* ordered ZnS0.5Se0.25Te0.25 [P3m1]: DFT-PBEsol hole conductivity effective mass (directional harmonic mean) 0.256 m0
* TiTaCo6 [P4/mmm], +2% uniaxial strain along [100]: EAM (force field) atomic volume 13 Å³ per atom
* Pt-Ni compound PtNi7 [C2/m]: PET-OMat-S (machine-learned potential) enthalpy of formation 0.0 eV atom⁻¹
* B4N3P [P-43m]: optB88-vdW (remark: without LO-TO splitting) highest Γ-point phonon frequency 1160 cm⁻¹
* zinc sulfide ZnS [P63mc], -0.8% biaxial strain in the (0001) plane: DFT-PBEsol strain energy 1.530 meV per atom, average in-plane normal stress (+ tensile, − compressive) -1.304 GPa
* monoclinic Ag2CO3, +3.6% shear strain between [100] and [010]: PBE+D3 (remark: doubtful) hole conductivity effective mass (directional harmonic mean) 1.145 m0
* Cr6PGe5 [R32]: DFT-PBEsol calculated density 7.463 g cm⁻³, nearest-neighbor distance averaged over all atoms 2.359 Å, length of lattice vector a 5.201 Å, c-axis lattice parameter 20.12 Å, average distance from the Ge site to its 6 nearest neighbors 2.432 Å
* thallium silver selenide TlAg3Se2 [C2/m], -1.6% biaxial strain in the (001) plane: DFT-PBE (remark: doubtful: the gap is so narrow that the bands may be inverted) hole conductivity effective mass (directional harmonic mean) 0.308 m0
* CoPd [P-6m2], on the lattice of CoCu: DFT-PBE net magnetic moment μ 1.1 μB/atom; vs measured: unstrained CoPd (Fm-3m): saturation moment per atom = 1.16 μB (extrapolated to 0 K and infinite field, magnetic induction)
* high quartz (SiO2), +1.5% biaxial strain in the (10-10) plane: DFT-PBE calculated direct gap E_g,dir 5.587 eV; vs measured: unstrained SiO2 (P42/mnm): optical gap = 8.75 eV (single crystal, 290 K, optical absorption threshold)
* baddeleyite-type TiO2 [P21/c]: DFT-PBE length of lattice vector a 4.856 Å, unit-cell parameter b 4.907 Å, c-axis lattice parameter 5.104 Å, calculated density 4.432 g cm⁻³, nearest-neighbor distance averaged over all atoms 1.910 Å, cell angle beta (conventional cell) 100.2 °; vs measured: density = 4.72 g/cm³ (akaogiite)
* Ti2CO2 [I-4m2], +1% uniaxial strain along [100]: DFT-PBEsol atomic volume 13 Å³ per atom